Crystal & Symmetry & Case & Theory & Result & expt. \\
\hline
CdSn₂Te₃ & I4/mmm & (100) slab, d_slab = 8.8 Å & DFT (PBEsol) & surface energy per unit area 0.27 J/m2 & - \\
Pb2SeTe & Pmmn & I substituting for Te, 1 in 8 & hybrid DFT (HSE06) & calculated largest gap near EF 0.463 eV; calculated HOMO-LUMO energy gap ΔEHL 0.000 eV & undoped PbSe0.5Te0.5 (alloy, Fm-3m): band gap = 0.3 eV (300 K, optical gap) \\
MoP2 & Cmc21 & - & PBEsol+DMFT & maximum PM-phase persistent d-shell moment 0.056 μB; largest instantaneous d-shell magnetic moment 1.710 μB & - \\
HfN & P63/mmc & (10-10) surface, 10.8 Å film & rev-vdW-DF2 & density of states N(E) averaged over approximately EF ± 0.2 eV 0.378 states/eV per atom & - \\
PdPtRhSn & Pmmm & neutral missing Pt atom, periodic cell with 32 atoms & DFT (r2SCAN) & avg. 1NN radial relaxation around the defect (+ outward, − inward) -0.040 Å; largest atomic shift in the host crystal 0.089 Å & - \\
AlCo₂Zr₂ & Immm & (100) slab, d_slab = 6.0 Å & DFT (LDA) & work function φ 4.50 eV & - \\
Au2SnBi & Pmmn & (001) surface, 7.8 Å film & HISS & density of states N(E) averaged over approximately EF ± 0.2 eV 0.271 states/eV per atom & - \\
AsLi₂NaO₄ & Pmn2₁ & (010) slab, d_slab = 10.4 Å & DFT (r2SCAN) & surface energy per unit area 0.48 J/m2 & - \\
nickel metasilicate & C2/c & (001) slab, d_slab = 4.9 Å & r2SCAN+rVV10 & magnetic moment 0.40 μB/atom & - \\
β′-Mg₉Si₅ & - & Bi-on-Si substitution (site 3 of 3), 1-in-10 replacement & DFT (r2SCAN) & lattice parameter a 7.208 Å; c 12.45 Å; mean dopant–neighbour distance over the 9 closest atoms 3.033 Å; change in average atomic volume 3.209 % & - \\
ordered In₀.₈₇₅Ga₀.₁₂₅As & I4̄m2 & P-on-As substitution (next to 4 In), 1-in-16 replacement & DFT (PBEsol) & energy of substitution -0.03 eV & - \\
Si₂Ti₃ & P4/mbm & - & PET-MAD-S 1.6 (machine-learned potential) & volume 15.2 A^3/atom & - \\